Compound	Symmetry	Case	experiment	Theory	Remark	Result
CdCl2	-	free-standing 2D crystal, biaxial in-plane strain ε = +0.8%	-	PBEsol	-	strain energy Es 0.310 meV per atom; average in-plane stress σ2D (+ tensile, − compressive) 0.320 N/m
PtSn4	Ccce	+3% [001] uniaxial strain	PtSn4 (Ccce): a = 6.404, b = 11.309, c = 6.365 Å (single crystal, 100 K, single-crystal X-ray diffraction, on the paper's own axes)	r2SCAN	doubtful: the k-mesh, or the interpolation on it, may be too coarse	a 6.418 Å; lattice constant c 6.652 Å
BaTiO3	Amm2	+1.5% [001] uniaxial strain	unstrained BaTiO3 (orthorhombic, Amm2): refractive index 2.395 (at 589 nm, least principal value); unstrained BaTiO3 (tetragonal perovskite, P4mm): electronic permittivity 5.3 (single crystal, ellipsometry)	PBEsol	-	lowest optical phonon frequency at Γ (imaginary shown as negative) 94.36 cm⁻¹; orientationally averaged electronic relative permittivity εr,∞ 5.848; directionally averaged long-wavelength refractive index 2.418
GaAl2N3	I-4m2	-	-	PET-OMAD-S (machine-learned potential)	-	bulk modulus K 190 GPa
ordered InP0.5As0.5	P3m1	-	-	HSE06	-	computed minimum direct energy gap 0.886 eV
Mo3Fe3Ga2C2	P-4m2	-	-	PBE	-	calculated density 8.102 g/cc; mean nearest-neighbour (NN) spacing 2.127 Å; a 4.000 Å; lattice constant c 7.927 Å; mean distance between the molybdenum site and the 2 closest atoms 2.026 Å
Zn2PH	P-6m2	at 2 gigapascals	-	PBEsol	-	mean atomic volume 15.4 Å^3/atom
MnZn4S5	P6_3mc	-	-	PBE	-	electron band mass 2.49 m₀
Lu4Sb3P	Pm-3m	-	-	PET-MAD-S 1.6 (machine-learned potential)	-	heat of formation -1.30 eV atom⁻¹
cubic ZnSe	-	(001) in-plane biaxial strain of +2.4%	unstrained ZnSe (F-43m): volume 22.76 Å³/atom (diffraction)	r2SCAN	-	mean atomic volume 23.0 Å^3/atom
MgSc2O4	I4/mmm	-	-	PBEsol	-	computed minimum direct energy gap 3.079 eV
body-centered cubic Ru	-	-	Ru (P63/mmc): volume 13.55 Å³/atom (diffraction)	LDA	-	mean atomic volume 13.5 Å^3/atom
HfTiSnSiO8	Pmmm	-	-	MACE-MPA-0 (machine-learned potential)	without LO-TO splitting	top zone-centre optical mode 855 cm⁻¹
Ga4Te3S	P3m1	-2% biaxial strain in the (0001) plane	-	PBE+D3(BJ)	-	lowest optical phonon frequency at Γ (imaginary shown as negative) 17.67 cm⁻¹
PtNiCuAl	P4mm	-	-	PBE	doubtful: it includes the strain energy of another functional's geometry	heat of formation -0.32 eV atom⁻¹
SnO	-	sheet	-	LDA	-	E_vac − E_VBM 5.77 eV